When 4H-cadmium iodide in P6₃mc is calculated with r2SCAN+rVV10, the cell volume per atom is 35.9 A^3/atom. Experiment gives CdI2 (P3m1) a volume of 35.47 Å³/atom (diffraction).
We ran SevenNet-l3i5 (machine-learned potential) on Sr2TiHfO6 in Fm-3m and found that its cell volume per atom is 13.2 A^3/atom.
We ran GFN1-xTB (tight binding) on Sn2Si7C in P1 (-1.2% biaxial strain in the (001) plane) and found that its cell volume per atom is 20.3 A^3/atom.
When SrAl₂HfO₆ in R32 is calculated with MACE-MPA-0 (machine-learned potential), the cell volume per atom is 10.5 A^3/atom.
We ran SevenNet-0 (machine-learned potential) on AuCoSe₂ in Amm2 (remark: doubtful: it relaxed to a cell whose proportions differ from the given one's by over 8%) and found that its cell volume per atom is 22.0 A^3/atom.
We ran GGA-PBE on ordered Sc₀.₅In₀.₅N in R-3m (at a pressure of 2 GPa) and found that its cell volume per atom is 12.2 A^3/atom.
We ran DFT-LDA on vanadium(III) oxychloride in Pmmn (remark: doubtful: it relaxed to a cell whose proportions differ from the given one's by over 8%) and found that its cell volume per atom is 15.0 A^3/atom. As measured, VOCl (Pmmn) has a volume of 16.44 Å³/atom (diffraction).
When CuGaCl₄ in Cmmm (at a pressure of 2 GPa) is calculated with rev-vdW-DF2, the cell volume per atom is 20.1 A^3/atom. Experiment gives CuGaCl4 (P-42c) at ambient pressure a volume of 24.90 Å³/atom (288 K, diffraction).
When cubic cesium antimonide (-1.2% uniaxial strain parallel to [110]) is calculated with PET-OMAD-S (machine-learned potential), the cell volume per atom is 46.1 A^3/atom.
We ran GGA-PBEsol on ordered YSc₀.₇₅In₀.₂₅N₂ in P2/m (+2% uniaxial strain parallel to [001]) and found that its cell volume per atom is 13.1 A^3/atom.
When HfNb₂VC₄ in R3m ((0001) biaxial strain, ε = -0.5%) is calculated with MACE-MPA-0 (machine-learned potential), the cell volume per atom is 11.0 A^3/atom.
When rhombohedral perovskite cesium germanium bromide is calculated with GGA-PBE, the cell volume per atom is 38.8 A^3/atom.